Simulation summary

At the r²SCAN level, the (211) surface plane of tetragonal Ni12P5 (spin-restricted) shows a surface energy per unit area of 1.50 J m⁻².
According to r²SCAN, CoCu4Ge (P21/m) has a max. atomic moment of 1.41 Bohr magnetons, a saturation magnetization of 0.00 T, an unsigned degree of spin polarisation at E_F of 0.00 % and an E(lowest non-FM order) − E(FM) of -19 meV per magnetic atom.
At the r²SCAN level, the (001) surface of La3InHf5Se3S10 (C2/m) shows a surface energy per unit area of 0.09 J m⁻².
At the r²SCAN+rVV10 level, As1 K1 Mo2 O12 V2 (P-1, No. 2) shows a crystal density of 3.74 g cm⁻³, a signed distance to the hull of all other phases (positive above) of 57 meV atom⁻¹ and a crystal binding energy relative to isolated atoms of 5.52 eV/atom.
According to r²SCAN+rVV10, Bi12Se19 (R-3m) has a formation enthalpy of -0.39 eV/atom.
According to r²SCAN+rVV10, Ca1 Co2 Mg1 Si2 (P4/nmm, No. 129) has a crystal density of 3.96 g cm⁻³, a signed distance to the hull of all other phases (positive above) of 63 meV atom⁻¹, a crystal binding energy relative to isolated atoms of 4.34 eV/atom and a D(E_F) of 0.38 per eV per atom.
At the r²SCAN+U level, Ga2 Ge1 Ni3 O8 (P2_13, No. 198) (remark: the magnetic order is undecided) shows a max. atomic moment of 1.68 Bohr magnetons, a saturation magnetization of 0.00 T and an E(lowest non-FM order) − E(FM) of -2 meV per magnetic atom.
According to r²SCAN+rVV10, In2 Na3 P3 (Cmc2_1, No. 36) has a magnetic moment per atom of 0.00 μ_B/atom.
At the r²SCAN level, Al3 Cu1 Hf1 Sc1 (R3m, No. 160) (remark: the magnetic order is undecided) shows a magnetic moment per atom of 0.16 μ_B/atom.
At the HSE level, Ge1 Na2 S4 Sr1 (I-42m, No. 121) shows a calculated VBM–CBM gap of 3.68 eV. Measurements on Ge1 Na2 S4 Sr1 (R3c) find a band gap of 3.8 eV (powder, optical absorption edge).
According to PBEsol+U+V (U and V by linear response), Nb1 O6 Re1 (P-1, No. 2) (element: Re) has a PBEsol+U+V max. site moment of 0.00 Bohr magnetons.
At the r²SCAN level, Ca3 Sn1 Te4 (Pm-3m, No. 221) (element: Ca) shows an average screening-induced shift of the calcium 2p3/2 level of 1.04 eV.
At the r²SCAN level, silica sodalite (SiO2) (Im-3m, No. 229) shows an average volume per atom of 19.8 A^3/atom. Measurements on SiO2 (P3221) find a volume of 12.55 Å³/atom (diffraction).
According to r²SCAN+rVV10, In8Te (P-3m1) has a crystal density of 6.94 g cm⁻³, a crystal binding energy relative to isolated atoms of 2.68 eV/atom and a D(E_F) of 0.39 per eV per atom.
At the r²SCAN+U level, Co1 Ni1 O6 Sn2 (R-3, No. 148) shows a shear elastic modulus of 74 GPa and an E of 195 GPa.
At the r²SCAN level, the (111) surface plane of Pt5 Zn3 (Cmmm, No. 65) shows a surface energy per unit area of 1.75 J m⁻².